## Mn2OsSn (F-43m), on the lattice of Mn2FeSn
PET-OMat-S (machine-learned potential) results
remark: without LO-TO splitting
top optical phonon: 264 cm-1

## PdAg (Pmmn)
DFT-PBEsol results
remark: without LO-TO splitting
top optical phonon: 203 cm-1

## PtTe2 (P-3m1)
optB88-vdW results
remark: without LO-TO splitting
top optical phonon: 159 cm-1

## MgY3N (Pm-3m), +1.5% biaxial strain in the (001) plane
DFT-r2SCAN results
remark: without LO-TO splitting
top optical phonon: 349 cm-1

## BeO (P42/mnm), at 10 GPa
DFT-PBEsol results
remark: without LO-TO splitting
top optical phonon: 1001 cm-1
experimental value: BeO (bromellite, P63mc) at ambient pressure: highest zone-centre phonon = 1097 cm⁻¹ (Raman)

## KCaI2Br (P1), +1% biaxial strain in the (001) plane
DFT-r2SCAN results
remark: without LO-TO splitting
top optical phonon: 195 cm-1

## CuO (P42/mmc), -0.8% uniaxial strain along [100]
DFT-HSE06 results
remark: without LO-TO splitting
top optical phonon: 516 cm-1
experimental value: unstrained CuO (monoclinic tenorite, C2/c): highest zone-centre phonon = 633.5 cm⁻¹ (powder, in situ Raman)

## YNiHgSi2 (I-4m2)
DFT-r2SCAN results
remark: without LO-TO splitting
top optical phonon: 477 cm-1

## Mg3HgSe4 (P-43m)
PET-MAD-S 1.6 (machine-learned potential) results
remark: without LO-TO splitting
top optical phonon: 296 cm-1

## Cu2ZrP2 (P-3m1), +4.5% uniaxial strain along [0001]
DFT-HSE06 results
remark: without LO-TO splitting
top optical phonon: 320 cm-1

## Bi4O2S2TeSe (Cm)
rVV10 results
remark: without LO-TO splitting
top optical phonon: 495 cm-1

## MgLu2Zn (P4/mmm), on the lattice of MgLa2Zn
DFT-HSE06 results
remark: without LO-TO splitting
top optical phonon: 158 cm-1

## HfPtAg (I4mm)
DFT-PBEsol results
remark: without LO-TO splitting
top optical phonon: 188 cm-1

## TiAg (Pmma)
SevenNet-l3i5 (machine-learned potential) results
remark: without LO-TO splitting
top optical phonon: 204 cm-1

## Zr3Ni (P4/mmm)
EAM (force field) results
remark: without LO-TO splitting
top optical phonon: 213 cm-1

## CdHgTe2 (Pmn2_1), at 1 GPa
DFT-PBEsol results
remark: without LO-TO splitting
top optical phonon: 155 cm-1

## AuLi4 (I4/mmm), on the lattice of AuMg4
PET-MAD-S 1.6 (machine-learned potential) results
remark: doubtful: it relaxed to a cell whose proportions differ from the given one's by over 8%; without LO-TO splitting
top optical phonon: 382 cm-1

## zinc-blende GaAs (F-43m), +1.2% uniaxial strain along [111]
Tersoff (force field) results
remark: without LO-TO splitting
top optical phonon: 347 cm-1
experimental value: unstrained GaAs (F-43m): highest zone-centre phonon = 269 cm⁻¹ (far-infrared ellipsometry)

## Ca2MgPAs (Cmc2_1)
DFT-r2SCAN results
remark: without LO-TO splitting
top optical phonon: 351 cm-1

## CdPbF6 (R-3), +1.5% biaxial strain in the (0001) plane
DFT-r2SCAN results
remark: without LO-TO splitting
top optical phonon: 542 cm-1

## Pb2HgZnS4 (P3m1)
DFT-PBEsol results
remark: without LO-TO splitting
top optical phonon: 304 cm-1

## HfV2Se4 (Imma)
DFT-PBEsol results
remark: without LO-TO splitting
top optical phonon: 242 cm-1

## Cd5STe4 (I-4), +2.25% shear strain between [001] and [110]
DFT-PBEsol results
remark: without LO-TO splitting
top optical phonon: 256 cm-1

## SnGe5N8 (F-43m), -1.6% biaxial strain in the (001) plane
DFT-PBEsol results
remark: without LO-TO splitting
top optical phonon: 900 cm-1

## ZrSe2Br2 (C2/m), -2.4% biaxial strain in the (001) plane
HSE06+D3 results
remark: without LO-TO splitting
top optical phonon: 337 cm-1

## Al5N2P2As (Imm2)
DFT-PBEsol results
remark: without LO-TO splitting
top optical phonon: 601 cm-1

## ZrSSe (P2_1/m), -1.5% biaxial strain in the (100) plane
optPBE-vdW results
remark: without LO-TO splitting
top optical phonon: 311 cm-1

## AuAgSb4 (P2/m)
DFT-r2SCAN results
remark: without LO-TO splitting
top optical phonon: 131 cm-1

## BaCaCu (I4mm)
DFT-PBEsol results
remark: without LO-TO splitting
top optical phonon: 158 cm-1

## Ta5MoN6 (Imm2)
PET-MAD-S 1.6 (machine-learned potential) results
remark: without LO-TO splitting
top optical phonon: 763 cm-1

## Sn2Si2CGe3 (Amm2), at 2 GPa
DFT-HSE06 results
remark: without LO-TO splitting
top optical phonon: 555 cm-1

## Ba3SrTa2S9 (P-3m1)
DFT-PBEsol results
remark: without LO-TO splitting
top optical phonon: 449 cm-1